| formula | space group | case | method | remark | result | observed |
|---|---|---|---|---|---|---|
| AlB7N8 | P3m1 | biaxially strained by -1% in the (0001) plane | PET-OMat-S (machine-learned potential) | - | average lattice thermal conductivity at room temperature 263.4 W/(m K); κ_ph(300 K) perpendicular to the c axis 348.9 W/(m K); κ_L,c(300 K) 92.40 W/(m K); average κ_L at room temperature (isotopically pure) 350.2 W/(m K) | - |
| Al4AsP3 | R3m | at 8 gigapascals | PET-OMAD-S+D3(BJ) (machine-learned potential) | - | average lattice thermal conductivity at room temperature 23.23 W/(m K); κ_ph(300 K) perpendicular to the c axis 27.42 W/(m K); average κ_L at room temperature (isotopically pure) 23.23 W/(m K) | - |
| AlB2GaN4 | Amm2 | biaxially strained by +1.6% in the (001) plane | PET-OMAD-S (machine-learned potential) | - | average lattice thermal conductivity at room temperature 48.53 W/(m K); average κ_L at room temperature (isotopically pure) 50.58 W/(m K) | - |
| Al3Ga2N5 | Imm2 | at 5 gigapascals | PET-OMat-S (machine-learned potential) | - | average lattice thermal conductivity at room temperature 101.1 W/(m K); average κ_L at room temperature (isotopically pure) 107.1 W/(m K) | - |
| CdS2SeZn2 | I-4m2 | - | r²SCAN | - | average lattice thermal conductivity at room temperature 11.42 W/(m K); κ_ph(300 K) perpendicular to the c axis 12.88 W/(m K); average κ_L at room temperature (isotopically pure) 11.96 W/(m K) | - |
| GeSi3 | P-4m2 | at 1 gigapascals | PET-MAD-S 1.6 (machine-learned potential) | - | average lattice thermal conductivity at room temperature 87.67 W/(m K); κ_ph(300 K) perpendicular to the c axis 93.71 W/(m K); κ_L,c(300 K) 75.58 W/(m K); average κ_L at room temperature (isotopically pure) 97.90 W/(m K) | Si0.75Ge0.25 (alloy, amorphous): thermal conductivity 0.76 W/(m K) (298 K, sputtered film, out-of-plane), thermal conductivity 0.76 W/(m K) (298 K, cross-plane, sputtered film) |
| silicon | Ia-3 | at 1.5 gigapascals | GGA-PBEsol | doubtful: two programs disagree under PBEsol; metallic, and in good metals electrons carry most of the heat; the lattice part leaves out scattering by electrons, so may be too high | average lattice thermal conductivity at room temperature 14.17 W/(m K); average κ_L at room temperature (isotopically pure) 14.36 W/(m K) | Si (Ia-3) at ambient pressure: thermal conductivity 20 W/(m K) (polycrystal, 300 K, measured total) |
| zinc-blende gallium antimonide | F-43m | - | r²SCAN | - | average lattice thermal conductivity at room temperature 38.10 W/(m K); average κ_L at room temperature (isotopically pure) 39.09 W/(m K) | thermal conductivity 36 W/(m K) (300 K, handbook value) |
| Al5GaSb6 | C222 | - | PET-MAD-S 1.6+D3(BJ) (machine-learned potential) | - | average lattice thermal conductivity at room temperature 30.83 W/(m K); average κ_L at room temperature (isotopically pure) 31.33 W/(m K) | - |
| KNaZn2As2 | P-3m1 | - | r²SCAN | - | average lattice thermal conductivity at room temperature 3.206 W/(m K); κ_ph(300 K) perpendicular to the c axis 4.320 W/(m K); κ_L,c(300 K) 0.979 W/(m K); average κ_L at room temperature (isotopically pure) 3.248 W/(m K) | - |
| Al3AsP2 | I-4m2 | at 1 gigapascals | PET-MAD-S 1.6 (machine-learned potential) | - | average lattice thermal conductivity at room temperature 58.30 W/(m K); κ_ph(300 K) perpendicular to the c axis 65.84 W/(m K); average κ_L at room temperature (isotopically pure) 58.30 W/(m K) | - |
| Al3As4Ga | P-4m2 | - | PET-OMat-S (machine-learned potential) | - | average lattice thermal conductivity at room temperature 36.26 W/(m K); κ_ph(300 K) perpendicular to the c axis 38.63 W/(m K); κ_L,c(300 K) 31.52 W/(m K); average κ_L at room temperature (isotopically pure) 36.57 W/(m K) | - |
| Fe4NbSb4V3 | P-43m | - | r²SCAN | - | average lattice thermal conductivity at room temperature 18.63 W/(m K); average κ_L at room temperature (isotopically pure) 18.76 W/(m K) | - |
| cinnabar-type mercuric oxide | - | - | PET-OMat-S+D3(BJ) (machine-learned potential) | - | average lattice thermal conductivity at room temperature 1.381 W/(m K); κ_ph(300 K) perpendicular to the c axis 1.189 W/(m K); κ_L,c(300 K) 1.764 W/(m K); average κ_L at room temperature (isotopically pure) 1.385 W/(m K) | - |
| wurtzite cadmium selenide | P63mc | under uniaxial strain of +0.75% in the [11-20] direction | PET-MAD-S 1.6 (machine-learned potential) | doubtful | average lattice thermal conductivity at room temperature 7.391 W/(m K); κ_ph(300 K) perpendicular to the c axis 7.054 W/(m K); κ_L,c(300 K) 8.065 W/(m K); average κ_L at room temperature (isotopically pure) 7.555 W/(m K) | CdSe (hexagonal, P63mc): thermal conductivity 6.9 W/(m K) (single crystal, along c, undoped); unstrained CdSe (P63mc): thermal conductivity 4.53 W/(m K) (295 K); unstrained CdSe (hexagonal, point group 6mm, P63mc): thermal conductivity 6.2 W/(m K) (single crystal, in the basal plane, 293 K) |
| ZrO2 | P42/nmc | - | GGA-PBEsol | - | average lattice thermal conductivity at room temperature 5.234 W/(m K); κ_ph(300 K) perpendicular to the c axis 5.799 W/(m K); κ_L,c(300 K) 4.104 W/(m K); average κ_L at room temperature (isotopically pure) 5.251 W/(m K) | thermal conductivity 2.5 W/(m K) (tetragonal, ceramic, 293 K, Y2O3-stabilised (Y-TZP)), thermal conductivity 3 W/(m K) (tetragonal (Y-TZP), ceramic, yttria-stabilised), thermal conductivity 2.3 W/(m K) (TZP ceramic) |
| HgSe2Zn | P-4m2 | - | PET-MAD-S 1.6+D3(BJ) (machine-learned potential) | - | average lattice thermal conductivity at room temperature 1.504 W/(m K); κ_ph(300 K) perpendicular to the c axis 1.788 W/(m K); κ_L,c(300 K) 0.937 W/(m K); average κ_L at room temperature (isotopically pure) 1.516 W/(m K) | - |
| GaAl3PAs3 | Amm2 | - | PET-OMat-S (machine-learned potential) | - | average lattice thermal conductivity at room temperature 37.55 W/(m K); average κ_L at room temperature (isotopically pure) 38.07 W/(m K) | - |
| AlCNSi | P3m1 | at 8 gigapascals | PET-MAD-S 1.6 (machine-learned potential) | - | average lattice thermal conductivity at room temperature 332.0 W/(m K); κ_ph(300 K) perpendicular to the c axis 364.1 W/(m K); κ_L,c(300 K) 267.9 W/(m K); average κ_L at room temperature (isotopically pure) 343.0 W/(m K) | - |
| CaMg2Sb2 | P-3m1 | under uniaxial strain of +0.5% in the [11-20] direction | PET-OMat-S (machine-learned potential) | - | average lattice thermal conductivity at room temperature 4.295 W/(m K); κ_ph(300 K) perpendicular to the c axis 4.375 W/(m K); κ_L,c(300 K) 4.136 W/(m K); average κ_L at room temperature (isotopically pure) 4.336 W/(m K) | unstrained CaMg2Sb2 (P-3m1): thermal conductivity 4.55 W/(m K) (polycrystal, 295 K, laser flash) |
| 4H-zinc sulfide | - | - | r²SCAN | - | average lattice thermal conductivity at room temperature 30.05 W/(m K); κ_ph(300 K) perpendicular to the c axis 30.15 W/(m K); κ_L,c(300 K) 29.85 W/(m K); average κ_L at room temperature (isotopically pure) 33.08 W/(m K) | ZnS (phase not stated): thermal conductivity 27 W/(m K) (polycrystal, CVD, multispectral grade), thermal conductivity 27 W/(m K) (grade ZnS(m)); ZnS (wurtzite, P63mc): thermal conductivity 27 W/(m K) (in the basal plane) |
| AsIn3Sb2 | Pmm2 | - | PET-OMat-S+D3(BJ) (machine-learned potential) | - | average lattice thermal conductivity at room temperature 6.496 W/(m K); average κ_L at room temperature (isotopically pure) 6.514 W/(m K) | - |
| Al4N3P | P-43m | at 4 gigapascals | PET-OMat-S (machine-learned potential) | - | average lattice thermal conductivity at room temperature 60.46 W/(m K); average κ_L at room temperature (isotopically pure) 60.47 W/(m K) | - |
| SrSiO3 | Pm-3m | -1.6% uniaxial strain along [110] | PET-MAD-S 1.6 (machine-learned potential) | - | average lattice thermal conductivity at room temperature 16.32 W/(m K); average κ_L at room temperature (isotopically pure) 16.42 W/(m K) | - |